Computed values

| Compound | Symmetry | Case | lab value | Theory | Volume [Å^3/atom] |
|---|---|---|---|---|---|
| Co5 Pd3 | No. 6 | -0.5% biaxial strain in the (100) plane | - | SevenNet-l3i5 (machine-learned potential) | 12.8 |
| tetragonal perovskite SrZrO3 | - | - | SrZrO3 (Pnma): volume 13.79 Å³/atom (diffraction) | PET-MAD-S 1.6 (machine-learned potential) | 13.9 |
| In3GaSe3S | P3m1 | -2.4% biaxial strain in the (0001) plane | - | PBE+D3(BJ) | 26.3 |
| Ca1 Ni2 Si2 | No. 139 | - | - | GGA-PBE | 15.5 |
| O9 Pb3 Ti1 Zr2 | No. 38 | -1.5% biaxial strain in the (100) plane | - | GGA-PBE | 14.0 |
| Hf1 S2 Se2 Ta1 | No. 6 | +3% biaxial strain in the (100) plane | - | PBE+D3(BJ) | 22.1 |
| Al2 Ga1 Sb3 | No. 63 | - | - | GGA-PBE | 29.0 |
| Br1 Ni2 Sb1 | No. 187 | at 10 GPa | - | SevenNet-l3i5 (machine-learned potential) | 15.9 |